Calculated properties

AM05 gives gallium aluminum oxide (GaAlO3) (R32) (remark: doubtful: it includes the strain energy of another functional's geometry) a formation energy per atom of -2.5 eV atom⁻¹.

r²SCAN predicts that a 2D sheet of SnPt2S2Te3Se (uniaxial strain of +1.2% parallel to the shortest primitive vector) has a CBM effective mass of 1.29 m_e.

PBEsol predicts that chromium nitride (CrN) (I4/mmm) (uniaxial [001] strain of -1%) (remark: doubtful) has a density of states N(E) averaged over approximately EF ± 0.4 eV of 0.637 states/eV per atom.

optB88-vdW predicts that Sn2Si6C7Ge (P3m1) (remark: doubtful: it includes the strain energy of another functional's geometry) has a formation energy per atom of 0.3 eV atom⁻¹.

r²SCAN predicts that Ga4PAsSb2 (I-4) has a calculated lowest direct band-gap energy E_dir of 1.241 eV.

HSE06 predicts that a sheet of Pb2SSe (+1% biaxial strain in its plane) (remark: doubtful) has an IP of 4.7 eV.

PBE predicts that MgCd2Zn3O6 (P3m1) (remark: doubtful: it includes the strain energy of another functional's geometry) has a formation energy per atom of -1.4 eV atom⁻¹.

LDA gives a 2D sheet of GeBiInS4 (remark: doubtful) an electron affinity χ of 5.7 eV.

PBE predicts that ferroelectric LiTaO3 (uniaxial [11-20] strain of -0.75%) has a V/N of 11 Å^3/atom. In experiments on unstrained LiTaO3 (R3c), the volume is 10.56 Å³/atom (diffraction).

PBE gives rutile MnF2 an arithmetic mean of the Voigt and Reuss shear moduli of 27.05 GPa, a VRH Young's modulus of 73.30 GPa, a maximum site-projected spin moment of 4.167 μ_B, a VRH Poisson's ratio of 0.355 and a speed of sound (longitudinal, polycrystalline) of 5.614 km s⁻¹. Measurements on MnF2 (P42/mnm) find a shear modulus of 30 GPa (single crystal, Voigt-Reuss-Hill average of measured single-crystal constants), an ordered moment of 5 μB (rutile, for Mn), a Poisson's ratio of 0.346 (rutile, 298 K, Hill average from single-crystal elastic constants, ultrasonic pulse) and a longitudinal speed of sound of 5.738 km/s (rutile, 298 K, isotropic Hill average from single-crystal elastic constants, resonance).

PBEsol gives Hg4Zn2Se3Te3 (Pm) ((100) in-plane biaxial strain of +3%, no out-of-plane cell relaxation) a calculated E_gap of 0.0 eV.

PBEsol predicts that Sn2GeSi (Pmm2) (+3% biaxial strain parallel to (001)) has a lattice parameter a of 4.356 Å, a lattice parameter b of 4.414 Å, a lattice constant c of 5.914 Å, a density ρ of 4.937 g/cm3, a ⟨dNN⟩ of 2.583 Å and a d_min(Sn–first shell) of 2.627 Å.